According to DFT-HSE06, monoclinic Fr2Na3Br5 (C2/m) has a formation energy of -1.78 eV per atom.
According to DFT (LDA), the (100) face of β-PtO2 (Pnnm) (d_slab = 8.9 Å) (remark: doubtful: it includes the strain energy of another functional's geometry) has a surface energy of 2.15 J/m².
According to DFT-PBEsol, a Sb_Sn center (site 3 of 3) in triclinic Sn3Ge4 (P-1) (1 in every 12 substituted) (remark: doubtful) has a substitution energy of 0.50 eV.
According to DFT-HSE06, tetragonal YCo2Si2 (I4/mmm) has a density of states within about 0.4 eV of the Fermi level of 0.243 states/eV per atom.
Measurements on undoped ScNbO4 (monoclinic wolframite-type, P2/c) find a band gap of 4.8 eV (powder, UV-vis diffuse reflectance). At the DFT-HSE06 level, Li substituting for Nb in wolframite-type ScNbO4 (P2/c) (1 in 4) shows a calculated widest gap near the Fermi level of 2.337 eV, a calculated gap between filled and empty levels of 2.337 eV, a net spin moment of the cell of 4 μB and a largest spin moment on one atom of 0.740 μB.
According to DFT (LDA), L12 TaCo3 (Pm-3m) has a density of states within about 0.4 eV of the Fermi level of 1.146 states/eV per atom.
At the DFT-r2SCAN level, an As_P center in rhombohedral La8SbP3Te4 (R-3m) (1 in every 6 substituted) shows a lattice constant a of 8.909 Å, a lattice constant c of 22.39 Å, a mean distance from the doped site to its 6 nearest neighbours of 3.070 Å and a change in volume per atom of 0.422 %.
At the MS-PBEl level, the (110) face of tetragonal SnTe3 (P4/nmm) (d_slab = 9.3 Å) shows a density of states within about 0.2 eV of the Fermi level of 0.332 states/eV per atom.
At the r²SCAN+SOC level, a neutral V_Ca center in tetragonal CaAu2Si2 (I4/mmm) (25 atoms per supercell) shows a density of states within about 0.4 eV of the Fermi level of 0.339 states/eV per atom.
According to optB88-vdW, rhombohedral Zr3N2 (R-3c) has a density of states within about 0.4 eV of the Fermi level of 0.515 states/eV per atom.
According to HISS, a Mn_Ti center in A15 Ti3Au (1 in every 24 substituted) has a spin polarisation near the Fermi level of -5.49 %, a net spin moment of the cell of 4.477 μB and a largest spin moment on one atom of 4.208 μB.
According to MACE-MPA-0 (machine-learned potential), rhombohedral Sr2CaAsPO8 (R3m) (remark: doubtful: the cell and its end members may not have kept one structure) has an energy of mixing from Sr2CaP2O8 and Sr2CaAs2O8 in the R-3m structure of 5.419 meV/atom.
According to DFT-HSE06, rhombohedral CaRhF6 (R-3) (remark: doubtful: it relaxed to a cell whose proportions differ from the given one's by over 8%) has a calculated widest gap near the Fermi level of 2.246 eV, a calculated gap between filled and empty levels of 2.246 eV and a largest spin moment on one atom of 0.687 μB.
According to DFT-r2SCAN, a Bi_As center in rhombohedral Co3AsO8 (R-3m) (1 in every 4 substituted) has a density of states within about 0.4 eV of the Fermi level of 0.449 states/eV per atom, a spin polarisation near the Fermi level of -78.66 %, a net spin moment of the cell of 8 μB and a largest spin moment on one atom of 0.516 μB.
According to SCAN+rVV10, AgAl (P21/m) has a density of states within about 0.4 eV of the Fermi level of 0.223 states/eV per atom.
At the HISS level, Sc4AsTe2Se2 (C2/m) shows a calculated band gap of 0.00 eV.
According to DFT-r2SCAN, orthorhombic W5Ta3Mo (Imm2) has a formation energy of -0.09 eV per atom.
According to r²SCAN+rVV10, monoclinic Ba3Zn2NiO6 (C2) has a formation energy of -2.20 eV per atom.
At the DFT-r2SCAN level, As substituting for S in a sheet of HfS2 (1 in 24) shows a lattice constant a of 3.633 Å, a height between the outermost atoms of 3.120 Å, a mean distance from the doped site to its 3 nearest neighbours of 2.674 Å and a change in area per atom of -0.322 %.
According to DFT-HSE06, the (110) face of tetragonal FePt5Zn4 (P4/mmm) (d_slab = 4.0 Å) has a density of states within about 0.2 eV of the Fermi level of 0.304 states/eV per atom, a spin polarisation near the Fermi level of -13.42 % and a largest spin moment on one atom of 3.513 μB.
When undoped Mg2SiO4 (forsterite, Pnma) is measured, the band gap is 8.4 eV (single crystal). At the DFT-HSE06 level, a Ga_Mg center (site 1 of 2) in trigonal Mg2SiO4 (P-3m1) (1 in every 12 substituted) shows a calculated widest gap near the Fermi level of 3.557 eV, a calculated gap between filled and empty levels of 1.441 eV, a net spin moment of the cell of 1 μB and a largest spin moment on one atom of 0.407 μB.
At the DFT-HSE06 level, the (110) face of tetragonal Nb2VAu (P4/mmm) (d_slab = 11.4 Å) (remark: doubtful: it includes the strain energy of another functional's geometry) shows a surface energy of 2.00 J/m².
At the HSE12s level, triclinic MgGa (P-1) shows a density of states within about 0.4 eV of the Fermi level of 0.278 states/eV per atom.
According to DFT-HSE06, the (110) surface of Ba4CuZn (P4/mmm) (11.3 Å film) has a work function of 2.40 eV.